- Pb2SnO4 (I4/mmm): MACE-MPA-0 (machine-learned potential) mean atomic volume 15.7 A^3/atom
- monoclinic Mo1 Se2 Te6 W3 (Pm), (001) plane strained biaxially by -1.5%: r2SCAN+D3(BJ) mean atomic volume 24.2 A^3/atom
- MoSSe (P-6m2), +2.4% biaxial strain in the (0001) plane: GFN1-xTB (tight binding) (remark: doubtful: it relaxed to a cell whose proportions differ from the given one's by over 8%) mean atomic volume 19.8 A^3/atom
- monoclinic As3 Ga2 In2 Sb1 (Cm): PET-OMAD-S (machine-learned potential) mean atomic volume 26.8 A^3/atom
- In2GaAlO6 (P-6m2): PBEsol mean atomic volume 11.3 A^3/atom
- orthorhombic Hg5 S3 Se1 Te1 (Imm2): PBEsol mean atomic volume 27.9 A^3/atom
- orthorhombic N2 O1 Ti2 (Cmc2₁), -1% axial strain in the [100] direction: PET-OMat-S (machine-learned potential) mean atomic volume 16.5 A^3/atom
- ScTlS2 (P63/mmc): TPSS mean atomic volume 23.1 A^3/atom
- rhombohedral CsGeCl3 (R3m): PBE mean atomic volume 33.7 A^3/atom
- titanium mononitride, -0.75% axial strain in the [110] direction: LDA mean atomic volume 9.0 A^3/atom [lab value: unstrained TiN (Fm-3m): volume 9.49 Å³/atom (diffraction)]
- TiTaO4 (Pmn21): vdW-DF mean atomic volume 11.8 A^3/atom
- orthorhombic B3 In2 P5 (Fmm2), P = 0.5 GPa: rev-vdW-DF2 mean atomic volume 18.8 A^3/atom
- trigonal C1 Hf1 N2 Nb2 (P3m1), (112̄0) plane strained biaxially by +1%: PBEsol mean atomic volume 11.1 A^3/atom
- orthorhombic Ag1 Cu1 In2 (Pmmm): r2SCAN mean atomic volume 18.8 A^3/atom
- rhombohedral F2 Lu1 Se2 Y1 (R3̄m), (0001) plane strained biaxially by +0.8%: PBE mean atomic volume 21.2 A^3/atom
- stannite-type copper manganese tin sulfide, +1.5% axial strain in the [100] direction: MACE-MPA-0 (machine-learned potential) mean atomic volume 20.6 A^3/atom
- orthorhombic As2 O1 Si2 (Cmc2₁), (100) plane strained biaxially by -2.25%: PET-OMat-S (machine-learned potential) mean atomic volume 20.1 A^3/atom
- rhombohedral ordered GaP₀.₅Sb₀.₅ (R3m), (0001) plane strained biaxially by +1%: PBE mean atomic volume 25.7 A^3/atom
- SrVSb2 (I4/mmm): MACE-MPA-0 (machine-learned potential) mean atomic volume 27.8 A^3/atom
- YHF (F-43m), at 4 GPa: MACE-MPA-0 (machine-learned potential) mean atomic volume 12.9 A^3/atom
- trigonal ordered PtS₀.₅Se₁.₅ (P3m1), -1.2% axial strain in the [112̄0] direction: PBE+D3(BJ) mean atomic volume 19.1 A^3/atom
- trigonal tellurium (P3₁21): PBE mean atomic volume 34.6 A^3/atom [lab value: volume 33.99 Å³/atom (diffraction)]
- CsCl-type nickel monoaluminide, P = 3 GPa: MACE-MPA-0 (machine-learned potential) mean atomic volume 11.8 A^3/atom [lab value: NiAl (Pm-3m) at ambient pressure: volume 11.96 Å³/atom (diffraction)]
- trigonal Al1 Ga2 In3 P6 (P3m1), (0001) plane strained biaxially by -1.2%: PET-MAD-S 1.6+D3(BJ) (machine-learned potential) mean atomic volume 22.3 A^3/atom
- WMo2ReS8 (Cm): r2SCAN+D3(BJ) mean atomic volume 17.9 A^3/atom
- Ta2Nb2VMoN6 (P-6), +2% uniaxial strain along [0001]: PBEsol mean atomic volume 10.9 A^3/atom
- orthorhombic ordered Sn₀.₅Si₀.₅O₂ (Cmmm), (001) plane strained biaxially by -1%: PBEsol mean atomic volume 9.8 A^3/atom
- LaCu2Si2 (I4/mmm): CHGNet 0.3.0 (machine-learned potential) mean atomic volume 17.2 A^3/atom
- rutile NbO2 (P42/mnm): PBEsol mean atomic volume 11.6 A^3/atom [lab value: NbO2 (I41/a): volume 11.72 Å³/atom (diffraction)]
- monoclinic La2 Li1 O6 Ru1 (P2₁/c), (100) plane strained biaxially by +0.75%: PET-OMat-S (machine-learned potential) (remark: not the ground state) mean atomic volume 12.7 A^3/atom [lab value: unstrained La2 Li1 O6 Ru1 (P21/c): volume 12.20 Å³/atom (diffraction)]
- monoclinic Cd1 Ge2 Mg1 O4 (Pm): PBE mean atomic volume 18.1 A^3/atom
- monoclinic ordered HfSi₀.₇₅Ge₀.₂₅ (P2/m): PET-OMAD-S (machine-learned potential) mean atomic volume 17.5 A^3/atom